DFT results

1. Be13Ti [Fm-3c]: r2SCAN+rVV10 density 2.28 g/cm³, energy above competing phases 27 meV/atom, cohesive energy 4.08 eV/atom, states at Fermi level 0.23 per eV per atom
2. Au2LaCaGe2 [P-6m2]: DFT-r2SCAN density 8.75 g/cm³, energy above competing phases 23 meV/atom, cohesive energy 4.30 eV/atom, states at Fermi level 0.52 per eV per atom
3. rock-salt CsI: DFT-PBE volume 61 Å³/atom; vs observed: CsI (Pm-3m): volume 47.62 Å³/atom (diffraction)
4. wurtzite-stannite SnHgAg2S4: r2SCAN+rVV10 calculated least direct gap 0.35 eV; vs observed: band gap 1.32 eV (wurtzite-stannite)
5. Mn2ThB2 [I4/mmm]: DFT-r2SCAN net moment 0.8 μB/atom
6. rhombohedral perovskite CoLaO3: DFT-PBEsol net moment 0.0 μB/atom; vs observed: CoLaO3 (phase not stated): saturation moment per atom 0.14 μB (epitaxial film under tensile strain)
7. BiTl2NaF6 [Fm-3m]: DFT-r2SCAN electronic permittivity by r2SCAN 2.99
8. BaSb [Immm]: r2SCAN+rVV10 volume 45 Å³/atom